First-principles data

- NiCo₃Al₂ intermetallic (P4/mmm): HSE12s (remark: doubtful: the cell isn't fully relaxed) atomic volume 13.2 Å^3/atom
- TlGaSe₂ (thallium gallium selenide) (I4/mcm): r2SCAN+rVV10 atomic volume 25.9 Å^3/atom; vs experiment: volume 26.01 Å³/atom (diffraction)